Computed values

DFT-PBEsol run on tetragonal lead iron zirconium oxide PbFeZr2O6 in No. 123 finished: average volume per atom = 13.8 Å3/atom
DFT-r2SCAN run on hexagonal close-packed Pt finished: average volume per atom = 15.4 Å3/atom; vs experiment: Pt (Fm-3m): volume = 15.09 Å³/atom (diffraction)